First-principles data

* monoclinic GeN4Si2 [P2_1/m], +1% uniaxial strain along [010]: GFN1-xTB (tight binding) (remark: without LO-TO splitting) maximum zone-center phonon frequency (no LO-TO splitting) 855 1/cm
* alpha-tungsten silicide, -0.5% biaxial strain in the (100) plane: revPBE (remark: without LO-TO splitting) maximum zone-center phonon frequency (no LO-TO splitting) 450 1/cm; vs measured: WSi2 (I4/mmm): highest zone-centre phonon 450 cm⁻¹ (film, Raman scattering)
* molybdenum(IV) telluride, two-dimensional crystal: CHGNet 0.3.0+D3(BJ) (machine-learned potential) (remark: without LO-TO splitting) maximum zone-center phonon frequency (no LO-TO splitting) 249 1/cm
* hexagonal close-packed iridium, at 20 GPa: DFT-PBEsol (remark: without LO-TO splitting) maximum zone-center phonon frequency (no LO-TO splitting) 238 1/cm
* tetragonal Al6NbW [P4/mmm], at 12 GPa: PET-OMat-S (machine-learned potential) (remark: without LO-TO splitting) maximum zone-center phonon frequency (no LO-TO splitting) 418 1/cm
* wurtzite CdS [P63mc], +2% biaxial strain in the (10-10) plane, other dimensions held: vdW-DF-cx (remark: without LO-TO splitting) maximum zone-center phonon frequency (no LO-TO splitting) 280 1/cm; vs measured: CdS (F-43m): highest zone-centre phonon 246 cm⁻¹ (film, 4.1 nm, 100 K, in situ resonant Raman)
* rhombohedral ordered Sc0.5Ga0.5N [R-3m], on the lattice of ScAlN2: DFT-PBEsol (remark: without LO-TO splitting) maximum zone-center phonon frequency (no LO-TO splitting) 684 1/cm
* cubic perovskite lead titanium oxide: DFT-PBE (remark: without LO-TO splitting) maximum zone-center phonon frequency (no LO-TO splitting) 462 1/cm; vs measured: PbTiO3 (tetragonal, P4mm): highest zone-centre phonon 794 cm⁻¹ (single crystal, A1(LO3) mode, Raman)
* monoclinic BaMgTe4 [P2_1/c]: DFT-PBEsol (remark: doubtful; without LO-TO splitting) maximum zone-center phonon frequency (no LO-TO splitting) 193 1/cm
* tetragonal ordered Sn0.1Si0.9 [I-4m2]: GFN1-xTB (tight binding) (remark: without LO-TO splitting) maximum zone-center phonon frequency (no LO-TO splitting) 457 1/cm
* monoclinic Cl2P2PtZr [P2/m]: MACE-MPA-0 (machine-learned potential) (remark: without LO-TO splitting) maximum zone-center phonon frequency (no LO-TO splitting) 349 1/cm
* tetragonal O2PbSn [P4mm]: DFT (LDA) (remark: without LO-TO splitting) maximum zone-center phonon frequency (no LO-TO splitting) 453 1/cm